First-principles data

RS-DDH run on BaSiH6 (Fm-3m) finished: computed direct band gap = 5.630 eV
MACE-MPA-0 (machine-learned potential) run on SmKO₂ (R-3m, no. 166) finished: E_f = -2.80 eV atom⁻¹
MACE-MPA-0 (machine-learned potential) run on Mo₁₁W (Immm, no. 71) finished: E_f = 0.00 eV atom⁻¹
rev-vdW-DF2 run on AlGaRh₄Sc₂ (P4/mmm, no. 123) finished: atomic volume = 14.9 Å3/atom
DFT-r2SCAN run on Si₇Ge₂Sn₅ (R3m, no. 160), (10-10) plane strained biaxially by -1.6% finished: E_strain = 6.272 meV/atom, half-trace of the in-plane stress tensor (compression negative) = -2.404 GPa
rev-vdW-DF2 run on In₂B₂N₃As (P3m1, no. 156) finished: electronic density of states near the Fermi level (within about 0.2 eV) = 0.225 states/eV per atom
SevenNet-l3i5 (machine-learned potential) run on PbTl₂HgBr₄ (C2/m, no. 12) (remark: doubtful: it relaxed to a cell whose proportions differ from the given one's by over 8%) finished: arithmetic mean of the Voigt and Reuss shear moduli = 2.75 GPa, modulus of elasticity (Hill average) = 6.98 GPa, ν_VRH = 0.268, longitudinal wave velocity of the polycrystalline aggregate = 1.195 km/s, transverse sound velocity vt of the polycrystalline aggregate = 0.673 km/s, Debye temperature (elastic) = 65.84 K
DFT (LDA) run on AgMo₃ (Pm-3n, no. 223) finished: computed E_gap = 0.00 eV
MACE-MPA-0 (machine-learned potential) run on InPd₆V (P4/mmm, no. 123), external pressure of 10 GPa finished: atomic volume = 14.9 Å3/atom
DFT-HSE06 run on SrPbO3 (I4/mcm) finished: computed E_gap = 0.86 eV; vs lab value: SrPbO3 (Pnma): band gap 1.76 eV (optical)
r²SCAN+D3(BJ) run on C9H8BrNO (P-1) finished: conduction-band effective mass = 2.65 m₀
vdW-DF2 run on Ni₂MnRhSe₈ (C2/m, no. 12), external pressure of 2 GPa (remark: not the ground state) finished: electronic density of states near the Fermi level (within about 0.4 eV) = 0.464 states/eV per atom, spin polarization near the Fermi level = -14.34 %, largest local spin magnetic moment μ_spin = 2.610 μB